Simulation summary

compound  space group  case  theory  remark  result  experiment
orthorhombic Br1 S1 Sb1  Pnma  on the r2SCAN+rVV10 structure  QSGW  -  calculated direct band gap 3.18 eV  band gap = 2.2 eV (single crystal, photoconductivity spectrum)
jeppeite (K$_{2}$Ti$_{6}$O$_{13}$)  C2/m  on the r2SCAN structure  r2SCAN with independent particles and HSE06's gap, where absorption reaches 1 per μm  by direct transitions alone, 0.07 eV above the indirect gap  calculated optical gap E$_{opt}$ 4.56 eV  band gap = 3.5 eV (powder)
CsGeB3O7  Pna21  -  r²SCAN  -  calculated direct band gap 5.44 eV  band gap = 5.76 eV
beryllonite (NaBePO4)  -  -  revPBE  -  ε(0) 7.6  -
cubic Hg1 In2 S4  Fd-3m  -  HSE  -  average volume per atom 23.3 A^3/atom  volume = 22.57 Å³/atom (diffraction)
α′-NaV$_{2}$O$_{5}$  -  -  B3LYP  -  a-axis lattice constant 3.599 Å; b-axis lattice constant 11.322 Å; unit cell dimension c 5.078 Å  a = 3.611, b = 11.303, c = 4.753 Å (diffraction, on the paper's own axes)
perovskite KMgF$_{3}$  Pm-3m  -  BLYP  -  ε(0) 7.4  static permittivity = 5.39 (single crystal, infrared reflectivity at room temperature)
scheelite-type BaWO4  I41/a  -  BLYP  -  electronic contribution to the dielectric constant 3.26  -
perovskite KNiF$_{3}$  -  -  r2SCAN0  -  average volume per atom 12.7 A^3/atom  -
CaSnO3  Pnma  -  vdW-DF3-opt2  -  shear modulus (isotropic average) 80.7 GPa; effective isotropic Young modulus Y 206 GPa; isotropic Poisson's ratio 0.275; elastic modulus C$_{11}$ 282 GPa; elastic modulus C$_{12}$ 94.5 GPa; elastic modulus C$_{13}$ 112 GPa  shear modulus = 89.3 GPa (powder, ultrasonic interferometry)
monoclinic Cs1 Sb1 Se2  P2$_{1}$/c  -  SCAN  -  a-axis lattice constant 7.800 Å; b-axis lattice constant 10.211 Å; unit cell dimension c 7.494 Å; β 102.14 deg  -
Li2WO3(TeO3)  P21/c  -  HSEsol  -  calculated direct band gap 4.85 eV  -
orthorhombic Te2 W1  Pmn2$_{1}$  -  r2SCAN-L  -  average volume per atom 28.0 A^3/atom  -
Ba2ZnSi2O7  C2/c  -  HSE  -  calculated band gap 5.89 eV  -
K3CdB5O10  P21/c  -  revPBE+D3  -  a-axis lattice constant 7.616 Å; b-axis lattice constant 19.230 Å; unit cell dimension c 8.429 Å; β 119.79 deg  -
hexagonal C2 Ge1 Ti3  P6$_{3}$/mmc  -  HSE06+D3  -  bulk modulus B$_{0}$ 216 GPa  bulk modulus = 169 GPa (sound velocities)